First-principles data

- Mo6Ga2Ge7 (R-3): DFT-r2SCAN formation energy 0.06 eV per atom
- Ir8Si (Cmmm, orthorhombic): DFT-r2SCAN computed band gap 0.00 eV
- O13Si3SrY4 (P6_3, hexagonal): DFT-HSE06 computed band gap 6.49 eV
- GaMgPd2 (P6_3/mmc, hexagonal): DFT-r2SCAN bulk modulus K 113 GPa
- Ca3Sc2Sn3 (P6_3/mcm, hexagonal): DFT-r2SCAN shear modulus of elasticity 32 GPa, Young's modulus 79 GPa
- SSe3 (C2, monoclinic): r2SCAN+rVV10 shear modulus of elasticity 10 GPa, Young's modulus 26 GPa
- Li2Mg2SiSr2Te3 (Pm, monoclinic): DFT-r2SCAN computed band gap 1.25 eV
- In2Te (P-3m1), (01-11) surface: r2SCAN+rVV10 surface formation energy 0.38 J/m^2
- CaCu4S3 (R-3m, rhombohedral): DFT-HSE06 computed band gap 1.32 eV
- B2MoS4 (P-6, hexagonal): r2SCAN+rVV10 net magnetization 0.00 μB/atom
- Cd3Te4Zn (10-10) (P3m1, trigonal): r2SCAN+rVV10 surface formation energy 0.32 J/m^2
- LiMgMnIn12Al2As16 (Fmm2): r2SCAN+rVV10 density ρ 5.19 g/cm^3, formation energy ΔEcp relative to the most competing phases 43 meV per atom, E_coh per atom 3.28 eV per atom, DOS at the Fermi level 0.10 per eV per atom
- orthorhombic palladium diselenide: r2SCAN+rVV10 crystal elongation from the Wulff construction 1.32, equilibrium crystal shape (ECS) flatness 2.28, fractional area of the dominant set of symmetry-equivalent faces on the Wulff polyhedron 57 %, ⟨γ⟩_Wulff 0.42 J/m^2, energy of formation for a particle 5 nanometres in size -0.222 eV per atom, particle sphericity from the Wulff construction 0.75
- IrPtZn2 (P4/mmm, tetragonal): revTPSS net magnetization 0.00 μB/atom
- B2Ta2Tc (221) (Pnnm, orthorhombic): RPBE (remark: on (221)) Ea(N2(g) dissociative adsorption, RPBE) 0.00 eV
- distorted perovskite strontium hafnium sulfide: r2SCAN+rVV10 density ρ 5.23 g/cm^3, formation energy ΔEcp relative to the most competing phases 12 meV per atom, E_coh per atom 5.68 eV per atom
- Be3Al2Si6O18 (beryllium aluminum silicate) (P6/mcc, hexagonal): DFT-r2SCAN shear modulus of elasticity 79 GPa, Young's modulus 208 GPa [experiment: shear modulus 78.8 GPa (beryl, single crystal, 298 K)]
- Ba3Ge13Sr4 (P2_1/m, monoclinic): DFT-PBEsol net magnetization 0.00 μB/atom
- Hf5N10Sr2Th3 (C2/m, monoclinic): DFT-PBEsol shear modulus of elasticity 133 GPa, Young's modulus 328 GPa
- Ca12Ti11H2O33 (P1), gap: HSE06, wavelength: 589, thickness: 500: r2SCAN+U with independent particles and HSE06's gap, at 589 nm index of refraction at λ = 589 nm (if hν is below the direct bandgap) 2.24, birefringence at 589 nm (if below the direct band gap) 0.024
- Ga2IrLi (Fm-3m, cubic): DFT-HSE06 computed band gap 0.00 eV [experiment: band gap 0 eV (a metal, no gap)]
- FSSc (001) (P4_2/mmc, tetragonal): DFT-r2SCAN surface formation energy 0.81 J/m^2
- B2NiW (150) (Cmcm, orthorhombic): DFT-r2SCAN WF 4.85 eV
- L12 trinickel silicide: DFT-r2SCAN mean formation energy of a set of vacancies 1.61 eV
- ilmenite zinc metastannate: HSE06 with spin-orbit coupling where it matters, over all directions electron effective mass 0.25 m_e
- C3Hf2Ti (P-3m1, trigonal): DFT-r2SCAN formation energy -1.01 eV per atom
- F6Ge10Se17 (C2, monoclinic): DFT-HSE06 computed band gap 2.12 eV
- ScIr3Sn2 (P6/mmm): DFT-r2SCAN shear modulus of elasticity 81 GPa, Young's modulus 210 GPa
- SrMg2P2 (P-3m1), Rb on Sr's site: a hydrogen-like model (on r2SCAN's band mass) (remark: a hydrogen-like estimate) acceptor ionization energy 0.06 eV, ionisation energy of the defect's deepest level with respect to the closer band edge 0.06 eV
- NaSc7V7O28(ClO4) (Fmm2), (110) surface: DFT-r2SCAN surface formation energy 2.22 J/m^2
- Cd3MgTe4 (P-43m, cubic): r2SCAN+rVV10 bulk modulus K 42 GPa
- InRb2ScSe4 (R-3m, rhombohedral): the study of doping limits (r2SCAN, against HSE06's band edges) Fermi-level limit for hole doping, measured upward from the top of the valence band 0.24 eV, n-type pinning energy below the CBM 0.66 eV, max(n-type doping limit below CBM, p-type doping limit above VBM) 0.66 eV